{"formula": "trigonal NbTaC", "sg": "P3m1", "case": "P3m1 ordering, 17% unlike pairs", "xc": "MS2", "remark": "doubtful: it includes the strain energy of another functional's geometry", "E_form [eV per atom]": -0.57}
{"formula": "tetragonal GeSi2", "sg": "I-4m2", "xc": "GW (G0W0 from PBE)", "computed minimum vertical band gap [eV]": 1.079}
{"formula": "rhombohedral Co4Mn2GeSb", "sg": "R-3m", "case": "(0001) biaxial strain, ε = -1%", "xc": "PET-OMat-S (machine-learned potential)", "E(ε) − E(0) [meV atom⁻¹]": 2.875, "avg. in-plane stress (+ = tension) [GPa]": -3.666}
{"formula": "orthorhombic SnSi3C4", "sg": "Amm2", "case": "+4.5% strain along the [001] axis, no transverse cell relaxation", "xc": "revPBE", "E(ε) − E(0) [meV atom⁻¹]": 22.77, "uniaxial stress (tension positive) [GPa]": 13.43}
{"formula": "cubic potassium metatantalate", "xc": "DFT-PBE", "V/N [Å³ per atom]": 12.8, "measured": "volume 12.69 Å³/atom (298 K, diffraction)"}
{"formula": "4H-germanium", "sg": "P6_3/mmc", "xc": "PET-OMAD-S (machine-learned potential)", "Hill shear modulus [GPa]": 40.67, "isotropic Young's modulus in the Voigt–Reuss–Hill (VRH) scheme [GPa]": 100.2, "elastic stiffness constant C11 [GPa]": 119.0, "elastic stiffness constant C12 [GPa]": 37.38, "elastic stiffness constant C13 [GPa]": 29.36, "elastic stiffness constant C33 [GPa]": 131.1, "measured": "Ge (Fd-3m): Young's modulus 131.6 GPa (isotropic aggregate from single-crystal data); Ge (cubic, Fd-3m): shear modulus 53.82 GPa (298 K)"}
{"formula": "monoclinic Hg2SSe", "sg": "Cm", "xc": "DFT-PBEsol", "E_form [eV per atom]": -0.18}
{"formula": "tetragonal Pb2Cs2Cl3Br3", "sg": "P-4m2", "xc": "PBE+D3", "remark": "doubtful: it includes the strain energy of another functional's geometry", "E_form [eV per atom]": -1.62}
{"formula": "hexagonal silicon(IV) oxide (SiO2)", "sg": "P6_322", "xc": "DFT-PBEsol", "computed minimum vertical band gap [eV]": 5.577, "measured": "SiO2 (P42/mnm): optical gap 8.75 eV (single crystal, 290 K, optical absorption threshold)"}
{"formula": "trigonal HfGe2SiO8", "sg": "P3", "case": "(0001) biaxial strain, ε = +2.4%", "xc": "DFT-PBE", "remark": "doubtful", "mh* (harmonic average over directions) [m_e]": 2.696}
{"formula": "orthorhombic Co3La2", "sg": "Cmce", "xc": "optB88-vdW", "electronic density of states near the Fermi level (within about 0.2 eV) [states/eV per atom]": 0.884, "spin polarization P close to the Fermi level [%]": -27.26, "largest local spin magnetic moment μ_spin [Bohr magnetons]": 0.696, "measured": "ordered moment 0.35 μB (powder, for Co, neutron diffraction)"}
{"formula": "SrCaAsBr", "sg": "P4/mmm", "xc": "DFT-PBE", "computed band gap [eV]": 0.00}
{"formula": "orthorhombic Sn2SSe", "sg": "Pmn2_1", "xc": "rev-vdW-DF2", "V/N [Å³ per atom]": 25.9}
{"formula": "Ga2NAs", "sg": "Cm", "xc": "DFT-r2SCAN", "electronic density of states near the Fermi level (within about 0.4 eV) [states/eV per atom]": 0.042}
{"formula": "hexagonal SnGe", "sg": "P6_3mc", "case": "[11-20] axis strained uniaxially by +0.8%", "xc": "DFT-HSE06", "remark": "doubtful: the step to a band edge, which was taken from another method's bands, may not hold here", "computed band gap [eV]": 0.00}
{"formula": "VSnHfSe6", "sg": "P3m1", "xc": "DFT (LDA)", "net magnetization [μ_B/atom]": 0.12}
{"formula": "hexagonal stannic sulfide (SnS2)", "sg": "P6_222", "xc": "DFT-PBEsol", "computed band gap [eV]": 0.72, "measured": "SnS2 (hexagonal, P-3m1): band gap 2.3 eV"}
{"formula": "W6Ag", "sg": "Fmmm", "xc": "DFT-PBEsol", "V/N [Å³ per atom]": 15.9}
{"formula": "layered hexagonal aluminium nitride", "sg": "P6_3/mmc", "case": "initial space group P63/mmc", "xc": "GW (G0W0 from PBE)", "computed band gap [eV]": 4.93, "measured": "AlN (hexagonal, P63mc): band gap 5.9 eV (293 K)"}
{"formula": "CuAl3", "sg": "I4/mmm", "xc": "SCAN", "electronic density of states near the Fermi level (within about 0.2 eV) [states/eV per atom]": 0.336, "Fermi-surface average of vF [10⁵ m/s]": 13.06}
{"formula": "tetragonal RuGa2", "sg": "P4/mmm", "xc": "WC", "electronic density of states near the Fermi level (within about 0.2 eV) [states/eV per atom]": 0.358, "Fermi-surface average of vF [10⁵ m/s]": 8.584}
{"formula": "MgZnTe2", "sg": "Cm", "case": "Cm order with 54% unlike pairs", "xc": "DFT (LDA)", "configurational energy relative to the ordered Cm structure containing 58% unlike pairs [meV atom⁻¹]": 5.011}
{"formula": "trigonal AlGa2PAs2", "sg": "P3m1", "case": "[0001] axis strained uniaxially by +2.4%", "xc": "GFN1-xTB (tight binding)", "V/N [Å³ per atom]": 23.1}
{"formula": "cubic hafnium(IV) silicate (HfSiO4)", "sg": "F-43m", "xc": "DFT-PBEsol", "remark": "doubtful", "mh* (harmonic average over directions) [m_e]": 1.950}
{"formula": "hexagonal VTa2N3", "sg": "P-6", "case": "-2.25% biaxial strain in (0001), no Poisson relaxation", "xc": "LAK", "E(ε) − E(0) [meV atom⁻¹]": 26.29, "avg. in-plane stress (+ = tension) [GPa]": -17.71}
{"formula": "orthorhombic TiHfSr2O6", "sg": "Pmm2", "xc": "DFT-PBEsol", "remark": "without LO-TO splitting", "top zone-centre optical mode [cm-1]": 777}
{"formula": "O3-NaRhO2", "sg": "R-3m", "case": "+3% biaxial strain in the (0001) plane, other dimensions held", "xc": "DFT-PBEsol", "remark": "without LO-TO splitting", "top zone-centre optical mode [cm-1]": 473}
{"formula": "hexagonal Cu5Gd", "case": "+2% strain along the [11-20] axis, no transverse cell relaxation", "xc": "DFT-PBEsol", "average nearest-neighbor distance [Å]": 2.546, "shortest Cu–neighbor distance in the first coordination shell [Å]": 2.471, "d_max from Cu to its first coordination shell [Å]": 2.544}
{"formula": "orthorhombic CuMgO2", "sg": "Cmme", "xc": "DFT-PBEsol", "V/N [Å³ per atom]": 9.3}
{"formula": "orthorhombic VCuTeSe", "sg": "Pmm2", "xc": "DFT-PBEsol", "V/N [Å³ per atom]": 23.6}
{"formula": "orthorhombic TaZrSi2", "sg": "Pmm2", "xc": "PET-OMAD-S (machine-learned potential)", "remark": "doubtful: it relaxed to a cell whose proportions differ from the given one's by over 8%", "E_form [eV per atom]": -0.45}
{"formula": "hexagonal Co6YGe6", "sg": "P6/mmm", "case": "fixed ScCo6Ge6 cell", "xc": "DFT-PBE", "electronic density of states near the Fermi level (within about 0.4 eV) [states/eV per atom]": 0.697}